Computed values

At the LDA level, In2GaP3 (Imm2) shows a unit-cell edge length a of 4.007 Å, a b-axis lattice constant of 12.04 Å, a unit-cell parameter c of 5.687 Å, a calculated density of 4.750 g/cm³, an average nearest-neighbor distance of 2.398 Å and a separation of the closest pair of atoms of 2.334 Å.
According to r2SCAN, yttrium(III) oxide (P2<sub>1</sub>/m) has a unit-cell edge length a of 9.101 Å, a b-axis lattice constant of 3.384 Å, a unit-cell parameter c of 9.282 Å, a calculated density of 5.471 g/cm³, an average nearest-neighbor distance of 2.254 Å and an angle between the a and c axes of the conventional cell of 106.5 °. In experiments on Y2O3 (Ia-3), the density is 5061 kg/m³, or 5.061 g/cm³ (single crystal, 300 K).
At the LDA level, In substituting for Zn in CdZnSe2 (R3m) (1 in 7) shows a unit-cell edge length a of 4.144 Å, a unit-cell parameter c of 20.28 Å, an average distance from the dopant site to its 4 nearest neighbors of 2.691 Å and a volume change per atom of 2.927 %.
At the PBE level, antimony replacing tin in δ-AuSn (P6<sub>3</sub>/mmc) (1 in 16) shows a unit-cell edge length a of 4.420 Å, a unit-cell parameter c of 5.641 Å, an average distance from the dopant site to its 6 nearest neighbors of 2.927 Å and a volume change per atom of 0.410 %.
According to rev-vdW-DF2, ordered NiCl<sub>1.5</sub>Br<sub>0.5</sub> (C2/m) has a unit-cell edge length a of 12.10 Å, a b-axis lattice constant of 6.994 Å, a unit-cell parameter c of 6.117 Å, a calculated density of 4.090 g/cm³, an average nearest-neighbor distance of 2.408 Å and an angle between the a and c axes of the conventional cell of 107.7 °.
At the PBE level, 2H-zinc(II) sulfide shows a unit-cell edge length a of 3.846 Å, a unit-cell parameter c of 6.308 Å, a calculated density of 4.004 g/cm³, an average nearest-neighbor distance of 2.357 Å and a separation of the closest pair of atoms of 2.357 Å. Experimentally, it has a = 3.82, c = 6.238 Å (wurtzite) and a density of 4.09 g/cm³ (wurtzite 2H, X-ray density).
At the r2SCAN level, HfZr<sub>5</sub>Au<sub>2</sub>Ag (Fmm2) shows a unit-cell edge length a of 4.630 Å, a b-axis lattice constant of 13.86 Å, a unit-cell parameter c of 11.79 Å, a calculated density of 9.975 g/cm³, an average nearest-neighbor distance of 2.960 Å and a separation of the closest pair of atoms of 2.923 Å.
At the PBE level, Sb substituting for Sn (site 2 of 2) in Si2GeSn (P3m1) (1 in 8) shows a unit-cell edge length a of 4.126 Å, a unit-cell parameter c of 13.55 Å, an average distance from the dopant site to its 4 nearest neighbors of 2.695 Å and a volume change per atom of 0.244 %.
According to PBEsol, a thin film exposing the (11-20) face of nickel monoarsenide (about 7 Å thick) has a unit-cell edge length a of 4.951 Å, a b-axis lattice constant of 6.236 Å, an average nearest-neighbor distance of 2.329 Å and a thickness between the outermost atoms of 5.520 Å.
According to PBEsol, half-Heusler NiMnSb (F-43m) has a unit-cell edge length a of 5.820 Å. Experiment gives it a = 5.93 Å (single crystal).
According to PBE, Pb4S3Se (R-3m) has a unit-cell edge length a of 4.285 Å and a unit-cell parameter c of 41.99 Å.
According to PBE, Ga substituting for Sc in ScAlN2 (P4/mmm) (under +2% of biaxial strain in the (001) plane, 1 in 8) has a unit-cell edge length a of 3.124 Å, a unit-cell parameter c of 4.249 Å, an average distance from the dopant site to its 6 nearest neighbors of 2.147 Å and a volume change per atom of -1.036 %.
At the PBEsol level, Si<sub>5</sub>C<sub>3</sub>Ge<sub>2</sub> (Cm) shows a unit-cell edge length a of 5.926 Å, a b-axis lattice constant of 17.13 Å and a unit-cell parameter c of 3.262 Å.
At the PBE level, germanium replacing arsenic in Mg<sub>6</sub>As<sub>2</sub>BiSb (Fmm2) (1 in 10) shows a unit-cell edge length a of 8.738 Å, a b-axis lattice constant of 9.402 Å, a unit-cell parameter c of 13.33 Å, an average distance from the dopant site to its 6 nearest neighbors of 2.672 Å and a volume change per atom of -0.081 %.
At the PBEsol level, VMoC (I-4m2) shows a unit-cell edge length a of 4.155 Å and a unit-cell parameter c of 8.065 Å.
According to LDA, SiGe (Pmm2) has a unit-cell edge length a of 3.907 Å, a b-axis lattice constant of 11.71 Å and a unit-cell parameter c of 5.495 Å.